Computed values

crystal & symmetry & case & observed & theory & result \\
\hline
Ta2Se3 & #11 & (100) biaxial strain, ε = -2.4% & - & HSE06 hybrid DFT & DOS within ~0.2 eV of EF 0.263 states/eV per atom; strain energy per atom 13.58 meV/atom; mean biaxial stress (tension positive) -4.956 GPa \\
Bi5In2Ga3 & #119 & - & - & r²SCAN+SOC & DOS within ~0.2 eV of EF 0.121 states/eV per atom \\
MnCo2Al3 & P4/mmm & - & - & DFT-LDA & DOS within ~0.2 eV of EF 0.534 states/eV per atom; spin polarisation of the electronic states near the Fermi level -26.96 %; largest atomic spin magnetic moment 1.805 μ_B \\
InAuNi & #74 & - & - & r2SCAN meta-GGA & DOS within ~0.2 eV of EF 0.439 states/eV per atom; Drude ħω_p (rms average over x, y and z) 3.200 eV; orientation-averaged ρλ product 23.39 10⁻¹⁶ Ω m² \\
NiAuCo & #107 & - & - & r²SCAN+SOC & DOS within ~0.2 eV of EF 0.827 states/eV per atom; largest atomic spin magnetic moment 2.021 μ_B; max. abs. orbital moment on a single atom 0.082 μ_B \\
AuAgZn8 & #10 & with the lattice vectors of Ni8AgAu & - & PBEsol+SOC & DOS within ~0.2 eV of EF 0.256 states/eV per atom \\
VWTaC3 & #146 & - & - & DFT-LDA & DOS within ~0.2 eV of EF 0.750 states/eV per atom \\
RuPd2NiGe2 & P-4m2 & +1% uniaxial strain along [001] & - & r²SCAN+rVV10 & DOS within ~0.2 eV of EF 0.735 states/eV per atom; strain energy per atom 0.739 meV/atom; σ (uniaxial, tension positive) 1.531 GPa \\
Zn3Pd2Sc & #191 & - & - & WC & DOS within ~0.2 eV of EF 0.579 states/eV per atom \\
rock-salt ZrN & Fm-3m & +1.6% biaxial strain in the (110) plane, other dimensions held & - & DFT-LDA & DOS within ~0.2 eV of EF 0.329 states/eV per atom; average vF 10.16 10⁵ m/s; strain energy per atom 11.35 meV/atom; mean biaxial stress (tension positive) 9.813 GPa \\
CuIn & P6/mmm & - & - & SOGGA & DOS within ~0.2 eV of EF 0.330 states/eV per atom \\
Sc2HfN3 & P-3m1 & - & - & DFT (PBEsol) & DOS within ~0.2 eV of EF 0.174 states/eV per atom; polycrystalline shear modulus in the Voigt-Reuss-Hill approximation 180.2 GPa; Hill-averaged Young's modulus 430.0 GPa; C11 475.9 GPa; C12 111.2 GPa; C13 117.0 GPa \\
V2WS2Se4 & #8 & - & - & rVV10 & DOS within ~0.2 eV of EF 0.408 states/eV per atom; spin polarisation of the electronic states near the Fermi level 6.35 %; polycrystalline shear modulus in the Voigt-Reuss-Hill approximation 27.84 GPa; Hill-averaged Young's modulus 69.97 GPa; largest atomic spin magnetic moment 0.795 μ_B; ν (Hill average) 0.257 \\
PtTiS3Se & #156 & - & - & DFT-LDA & DOS within ~0.2 eV of EF 0.316 states/eV per atom \\
Al4Zn3Ba & #123 & with the lattice vectors of CaZn3Al4 & - & HSEsol & DOS within ~0.2 eV of EF 0.298 states/eV per atom \\
NbNi2Cu & P4/mmm & on the lattice of NbIr2Cu & - & DFT (PBEsol) & DOS within ~0.2 eV of EF 1.688 states/eV per atom; average vF 1.516 10⁵ m/s; spin polarisation of the electronic states near the Fermi level 42.17 %; largest atomic spin magnetic moment 0.475 μ_B \\
Pd3CuW2 & #25 & - & - & DFT (PBEsol) & DOS within ~0.2 eV of EF 0.553 states/eV per atom; polycrystalline shear modulus in the Voigt-Reuss-Hill approximation 106.6 GPa; Hill-averaged Young's modulus 281.1 GPa; ν (Hill average) 0.319; longitudinal sound speed in the polycrystalline material 5.239 km s⁻¹; aggregate shear-wave velocity VS 2.700 km s⁻¹ \\
In3BN2P2 & #115 & (001) biaxial strain, ε = -0.75% & - & DFT-LDA & DOS within ~0.2 eV of EF 0.129 states/eV per atom \\
NbRuCo2 & P4/mmm & - & - & r2SCAN meta-GGA & DOS within ~0.2 eV of EF 0.904 states/eV per atom; average vF 3.551 10⁵ m/s \\
Ca2Rh3Cd & R-3m & on the lattice of Ca2Rh3Zn & - & r²SCAN+D3(BJ) & DOS within ~0.2 eV of EF 0.582 states/eV per atom \\
L12 TiPd3 & Pm-3m & -2% biaxial strain in the (001) plane & - & HSE06 hybrid DFT & DOS within ~0.2 eV of EF 0.270 states/eV per atom; average vF 3.390 10⁵ m/s; strain energy per atom 11.50 meV/atom; mean biaxial stress (tension positive) -6.604 GPa \\
Ni3ZrB & #221 & - & - & PBEsol+SOC & DOS within ~0.2 eV of EF 0.933 states/eV per atom \\
Ba2Sb & Fm-3m & - & - & r2SCAN meta-GGA & DOS within ~0.2 eV of EF 0.677 states/eV per atom; average vF 3.845 10⁵ m/s; polycrystalline shear modulus in the Voigt-Reuss-Hill approximation 10.22 GPa; Hill-averaged Young's modulus 27.11 GPa; C11 48.04 GPa; C12 15.12 GPa \\
Lu3YO & Pm-3m & at 0.5 GPa & - & HSE06 hybrid DFT & DOS within ~0.2 eV of EF 1.060 states/eV per atom \\
Sn2Pb3Si3 & Cmm2 & +1% biaxial strain in the (001) plane & - & r²SCAN+rVV10 & DOS within ~0.2 eV of EF 0.119 states/eV per atom \\
Pt2B & Fm-3m & - & - & HISS & DOS within ~0.2 eV of EF 0.199 states/eV per atom; average vF 13.69 10⁵ m/s \\
MoNb2TaP4 & #156 & with the lattice vectors of TaW2MoP4 & - & mBEEF & DOS within ~0.2 eV of EF 0.291 states/eV per atom \\
VSi2 & Fddd & -0.5% biaxial strain in the (100) plane & - & AM05 & DOS within ~0.2 eV of EF 0.499 states/eV per atom; strain energy per atom 0.914 meV/atom; mean biaxial stress (tension positive) -2.360 GPa \\
Tl4H3F & I4/mmm & on the lattice of K4H3F & - & HSE06 hybrid DFT & DOS within ~0.2 eV of EF 0.105 states/eV per atom \\
Au2Mn & #139 & - & ordered moment 3.5 μB (for Mn) & DFT-LDA & DOS within ~0.2 eV of EF 0.334 states/eV per atom; average vF 7.260 10⁵ m/s; spin polarisation of the electronic states near the Fermi level -6.85 %; largest atomic spin magnetic moment 3.572 μ_B \\
MoTiSi3C5 & #156 & - & - & LDA (VWN) & DOS within ~0.2 eV of EF 0.313 states/eV per atom \\
GaAu2CdBa & #119 & - & - & r²SCAN+D3(BJ)-ATM+SOC & DOS within ~0.2 eV of EF 0.471 states/eV per atom \\